Computed values

CsNaF2 (space group R-3m, rhombohedral) (under biaxial strain of +1% in the (0001) plane) was studied in revPBE (remark: doubtful), where its hole effective mass (harmonic mean over directions) equals 3.211 m_e.
luzonite-type Ga3InN4 was studied in HSE06@PBE, where its calculated bandgap equals 2.13 eV. In the lab, Ga3InN4 (alloy, P63mc) shows a band gap of 2.55 eV (film, 105 nm, 295 K, optical transmission).
Within DFT-LDA, Ru3Ni (space group Immm) (at 1.5 GPa) is found to have a density of electronic states g(E) within roughly 0.2 eV on either side of the Fermi level of 1.108 states/eV per atom and an average electron speed at the Fermi level of 3.484 10⁵ m/s.
Within DFT (PBE), YGaAl2N4 (space group P3m1) (-3% uniaxial strain along [0001], other dimensions held) is found to have a calculated lowest direct bandgap of 2.609 eV.
Within RPBE, Cd2MgSeTe2 (space group P3m1, trigonal) (under biaxial strain of +2% in the (0001) plane) is found to have a calculated bandgap of 0.67 eV.
GaAl4Sb5 (space group I-4, tetragonal) was studied in AM05, where its hole effective mass (harmonic mean over directions) equals 0.137 m_e.
Within DFT (PBE), Zr2VCN2 (space group P-3m1) (remark: doubtful) is found to have an out-of-plane (c-axis) ρλ product of 19.14 10⁻¹⁶ Ω m².
Within DFT (PBE), TaO2F (space group P42/mmc) (-2.4% biaxial strain in the (100) plane) is found to have a calculated lowest direct bandgap of 2.663 eV. In the lab, unstrained TaO2F (perovskite-type with empty A site, Pm-3m) shows a band gap of 4.1 eV (powder, diffuse reflectance).
MgCdS2 (space group P3m1, trigonal) (lattice fixed to that of MgCdSe2) was studied in HSE06@PBE, where its calculated bandgap equals 2.37 eV.
Within HSE06 hybrid DFT, gallium selenide (GaSe) (space group P-6m2, hexagonal) is found to have a calculated bandgap of 1.68 eV. As measured, it has a band gap of 2.1 eV (layered bulk, photoluminescence).
Sn3SiO8 (space group R-3, rhombohedral) was studied in PW91, where its hole effective mass (harmonic mean over directions) equals 2.953 m_e.
Within DFT (PBE), Co3Ni2Si10 (space group C2/m, monoclinic) (+0.75% shear, axes [010] and [001]) is found to have a density of electronic states g(E) within roughly 0.4 eV on either side of the Fermi level of 0.207 states/eV per atom.